- W4VS9Te [R3m, #160]: rev-vdW-DF2 calculated VBM–CBM gap 0.00 eV
- NbVRu3Pb2 [R3m]: PET-OMAD-S (machine-learned potential) Hill shear modulus 58.47 GPa, Young's modulus E in the Hill approximation 158.5 GPa, c11 255.6 GPa, c12 156.4 GPa, c13 139.1 GPa, c33 266.6 GPa
- AlPt7 [Fm-3m, #225]: PET-OMAD-S (machine-learned potential) Hill shear modulus 68.38 GPa, Young's modulus E in the Hill approximation 188.0 GPa, c11 309.4 GPa, c12 219.3 GPa, c44 90.43 GPa, Hill-averaged Poisson ratio 0.374
- Sn2Si2CGe3 [Cmm2, #35]: revTPSS calculated VBM–CBM gap 0.00 eV
- In2MnS2Se2 [C2, #5], parallel spin configuration: LDA+U largest local spin magnetic moment μ_spin 4.214 μB
- Cd2Be3S5 [I-4m2]: revTPSS calculated E_g (direct) 2.527 eV
- BiCoLa4Sb [Amm2, #38], -1.5% strain applied along the [100] axis: r²SCAN average volume per atom 30.1 Å^3/atom
- bronze-phase TiO2, -0.5% strain applied along the [100] axis: GFN1-xTB (tight binding) E_strained − E_unstrained 0.136 meV/atom, stress along the uniaxial loading direction (positive for tension) -0.860 GPa
- C34H20F4O2 [P-1, #2], at p = 6 GPa: r²SCAN+D3(BJ) lattice constant a 5.742 Å, b lattice parameter 8.655 Å, cell parameter along the c axis 10.96 Å, mass density 1.872 g cm⁻³, average nearest-neighbor distance 1.171 Å, shortest bond length from C to its first coordination sphere 1.073 Å; vs measured: C34H20F4O2 (P-1): a = 6.081, b = 9.267 Å (single crystal, 93.1 K, single-crystal X-ray diffraction, on the paper's own axes)
- C8H8ClNO6 [P-1, #2], at p = 2 GPa: SCAN+rVV10 calculated VBM–CBM gap 2.68 eV
- InTa3Bi5 [P6/mmm], -2% biaxial strain in the (10-10) plane: MGGAC average DOS within approximately ±0.2 eV of the Fermi level 0.517 states/eV per atom
- CdCN2 [R-3m, #166], -0.8% (0001) biaxial strain: r²SCAN E_strained − E_unstrained 0.881 meV/atom, mean in-plane normal stress in the tension-positive convention -1.091 GPa
- ZnPbMg2Te4 [Pm, #6]: HSE06 formation enthalpy -0.68 eV atom⁻¹
- MnCuO2 [P-1, #2], +1% (001) biaxial strain: SevenNet-0 (machine-learned potential) average volume per atom 12.3 Å^3/atom; vs measured: unstrained MnCuO2 (C2/m): volume 11.38 Å³/atom (diffraction)
- Nb2O5 [Pmma, #51], +1% (001) biaxial strain: MACE-MPA-0 (machine-learned potential) E_strained − E_unstrained 3.043 meV/atom, mean in-plane normal stress in the tension-positive convention 3.653 GPa
- Lu3ScGe4 [Cm], +1% biaxial strain in the (010) plane: r²SCAN average volume per atom 20.8 Å^3/atom
- Mn2ZrP2 [I4/mmm, #139]: r²SCAN average DOS within approximately ±0.2 eV of the Fermi level 0.683 states/eV per atom
- HgPbCs2Cl6 [Fm-3m, #225], -3.6% strain applied along the [111] axis: PBEsol directionally averaged hole effective mass (harmonic mean) 0.444 m0, E_strained − E_unstrained 2.725 meV/atom, stress along the uniaxial loading direction (positive for tension) -0.700 GPa
- CaBaGeS4 [P2_1/m, #11], -2% strain applied along the [100] axis: evGW0@PBEsol calculated VBM–CBM gap 4.17 eV
- Zr2HfN [Cmc2_1, #36]: PBEsol average DOS within approximately ±0.2 eV of the Fermi level 0.664 states/eV per atom
- Ag8In3Sn [R3m], +2% uniaxial strain along [0001]: rev-vdW-DF2 average DOS within approximately ±0.4 eV of the Fermi level 0.356 states/eV per atom
- NpBr4 [I41/amd]: sX-LDA magnetic moment 0.60 μB/atom
- Ga2CoHf [Cmcm, #63]: SevenNet-0 (machine-learned potential) average volume per atom 15.3 Å^3/atom; vs measured: Ga2CoHf (I4mm): volume 15.17 Å³/atom (diffraction)
- HgAu2SiS3Se [Cm, #8], in the Ag2HgSiS3Se lattice: LDA (remark: doubtful) effective mass of electrons 0.30 m0